Simulation summary

[hybrid DFT (HSE06)] C12H11N3O3 in P-1: calculated Eg^dir = 3.59 eV, calculated Eg^SOC = 3.50 eV
[hybrid DFT (HSE06)] Rb3PuNb2O8 in P-3m1: calculated Eg^dir = 3.17 eV
[hybrid DFT (HSE06)] Na2SeO3 in P2_1/c: calculated Eg^dir = 5.76 eV, calculated Eg^SOC = 5.69 eV
[r²SCAN+U] K2NiPuO6 in I4/mmm: calculated Eg^dir = 0.18 eV, calculated Eg^SOC = 0.12 eV
[hybrid DFT (HSE06)] HfTiGe2O8 in I-4m2: calculated Eg^dir = 4.70 eV, calculated Eg^SOC = 4.50 eV, calculated min. direct gap (incl. SOC) = 4.70 eV
[r²SCAN+rVV10] K3Sc2CrSe6 in C2/m: calculated Eg^dir = 1.60 eV
[hybrid DFT (HSE06)] K2RhBr5 in Cmcm: calculated Eg^dir = 1.96 eV, calculated Eg^SOC = 1.84 eV
[hybrid DFT (HSE06)] CaMgNiF6 in P-31c: calculated Eg^dir = 6.65 eV
[hybrid DFT (HSE06)] Ir4Ge5 in P-4c2: calculated Eg^dir = 0.49 eV, calculated Eg^SOC = 0.41 eV, calculated min. direct gap (incl. SOC) = 0.46 eV
[hybrid DFT (HSE06)] Cs3H2I in P-3m1: calculated Eg^dir = 3.64 eV, calculated Eg^SOC = 3.62 eV, calculated min. direct gap (incl. SOC) = 3.62 eV
[hybrid DFT (HSE06)] P4O7S in P-1: calculated Eg^dir = 5.31 eV, calculated Eg^SOC = 5.16 eV
[GW (G₀W₀@HSE06)] Ba2GaGeN in P2_1/m: calculated Eg^dir = 0.98 eV, Z(VBM) = 0.75, QP weight at the CBM = 0.76
[hybrid DFT (HSE06)] Ca6Co3RhO12 in P-1: calculated Eg^dir = 0.89 eV
[hybrid DFT (HSE06)] ErAcPdSe3 in P2_1/m (remark: 4f levels left out): calculated Eg^dir = 0.81 eV, calculated Eg^SOC = 0.68 eV, calculated min. direct gap (incl. SOC) = 0.79 eV
[hybrid DFT (HSE06)] FeC6O2N6H8 in C2/m: calculated Eg^dir = 3.57 eV
[hybrid DFT (HSE06)] PrFeO3 in Pnma (remark: 4f levels left out): calculated Eg^dir = 3.65 eV [observed: smallest direct gap 2.08 eV (powder, diffuse reflectance)]